DFT results

bare tungsten(110), reaction MoCp2H2 → MoH(C5H5)2* + H* (MoCp2H2 = bis(cyclopentadienyl)dihydridomolybdenum) at a full inhibitor layer of bis(dimethylamino)dimethylsilane (bound by SiMe2(NMe2)2 → SiC4H12N* + C2H6N*; 1.3 per nm²), A = 1.48 nm² per cell
functional: optB88-vdW//r²SCAN+rVV10
remark: not checked against measurements; the inhibitors move aside, over an unknown barrier
adsorbed-product state energy with respect to the isolated reactants: 0.89 eV

α-cristobalite SiO2(101) surface with 4.9 single silanol groups per nm², C atom (in a molecule with no bond to the surface; bonded to H, 2 C and Hf; one of 5 alike) of intact adsorbed HfCp(NMe2)3, adsorbed at an areal density of 0.61/nm²
functional: PBEsol ΔSCF on r²SCAN+rVV10 geometries
remark: its lab check passed, but had no case like this
C 1s XPS peak position on a binding-energy scale zeroed at the adsorbate-free surface's vacuum level and calibrated with one measured line: 290.33 eV

Ru(cyclo[CH2CHCHCHCHCH])(CO)3* dissociation on Al-terminated RuAl(100) (forming Ru(CO)3* + cyclo[CH2CHCHCHCHCH]*)
functional: optB88-vdW//rev-vdW-DF2
remark: this method puts whole depositions too far uphill
reaction energy for separately adsorbed reactants and products: -1.98 eV

Rh3Te8 (R-3), r2SCAN-optimized geometry
functional: r²SCAN + spin-orbit coupling
remark: without dispersion, so weakly bound layers or chains may lie too far apart
(ρ₀λ)_a, constant mean free path: 29.7 ×10⁻¹⁶ Ω m²
(ρ₀λ)_c, constant mean free path: 103 ×10⁻¹⁶ Ω m²
resistivity-mean free path product ρλ in the constant-λ approximation (from the orientationally averaged conductivity): 39.0 ×10⁻¹⁶ Ω m²

NH2/H-terminated AlN(10-10) (one NH2 on each surface Al, one H on each surface N), band of the N-H stretch of weakly hydrogen-bonded NH bonded to three Al (one mode per cell) at the reacting site after the step N-H* + HfCl4 → N-HfCl3* + HCl, in-plane cell area of 0.9 nm²
functional: rev-vdW-DF2
remark: not checked against measurements; the product may have lower forms
I_IR per cell (E ⊥ surface): 32 km/mol

surface reaction Rh(C2H5)(PF3)2_ads → Rh(PF3)2_ads + C2H5_ads over Rh(111)
functional: harmonic transition-state theory on RPBE//rev-vdW-DF2
log₁₀ of the forward rate constant k_f (s⁻¹) at 200 °C: 6.4
log₁₀ of the forward rate constant k_f (s⁻¹) at 300 °C: 7.5
log₁₀ of the forward rate constant k_f (s⁻¹) at 400 °C: 8.3
base-10 logarithm of the per-site reverse rate constant in s⁻¹ at 300 °C and unit coverages: 5.9

water impurity in amorphous Ga2O3 (one extra H2O, in molecular form or as two OH groups), at a site beside a void where it rests at charge 0 as two hydroxyls, with O bonded to Ga at 1.93 Å, Ga at 2.07 Å, Ga at 2.23 Å, and O bonded to Ga at 1.98 Å, Ga at 2.05 Å, Fermi level at the conduction band minimum, against water vapour
functional: HISS
remark: a learned potential made the glass; not checked against measurements, and a related check on crystals missed; without dispersion; one site in one model
formation energy at charge 0: -0.76 eV

AuAl2 (Fm-3m), cleavage on the (100) plane, fluorite-type structure, cut between atomic planes 1.50 Å apart, with Al outermost on one side and Au on the other
functional: DFT-r2SCAN
rigid decohesion energy at an opening of 0.15 Å: 0.068 J m-2
rigid decohesion energy at an opening of 0.3 Å: 0.202 J m-2
rigid decohesion energy at an opening of 0.45 Å: 0.451 J m-2
rigid decohesion energy at an opening of 0.6 Å: 0.741 J m-2
rigid decohesion energy at an opening of 0.7 Å: 0.945 J m-2
rigid decohesion energy at an opening of 0.8 Å: 1.148 J m-2

conversion of Al(CH3CH(CH2)CH3)3* and IrCl(CO)3* into Al(CH3CH(CH2)CH3)3Cl* and Ir(CO)3* on aluminum/iridium-terminated IrAl(110)
functional: optB88-vdW//rev-vdW-DF2
remark: this method puts whole depositions too far uphill; a bond is so stretched that an adsorbate may be little more than its pieces
reaction energy for separately adsorbed reactants and products: -0.48 eV

(301)-oriented AlNi surface (Pm-3m), unreconstructed vicinal with (100) terraces ending in Al, next-to-lowest-energy edge termination in PBEsol with chemical potentials halfway between their limits, least coordinated site 6-coordinate Al, 0.5 extra Al per repeat compared with bulk and terraces
functional: LDA on rescaled PBEsol geometries
remark: not checked against measurements
E_vac − E_F: 4.33 eV
experiment: AlNi (CsCl structure (B2), Pm-3m): work function 4.81 eV ((110) face, photoemission low-energy cutoff)

[Zn(C2H2O2S)(H2O)4](aq), octahedral, singlet, ligand bound by 1 carboxyl O and 1 thiol S; ligand, in any protonation state: thioglycolate
functional: ωB97M-V/SMD//B3LYP-D4 with 12 explicit outer waters
total intrinsic atomic orbital (IAO) charge on the outer waters: 0.03 e

amorphous InGaZnO4 (quenching rate = 270 K/ps) with one O atom replaced by N, where the host O had one 1.82 Å bond to Ga and two bonds to In of 2.14 and 2.32 Å
functional: DFT-HSE06
remark: a learned potential made the glass; not checked against measurements, and a related check on crystals missed; a single hole may be bound too weakly; one site in one model
defect correlation energy U_eff: -0.76 eV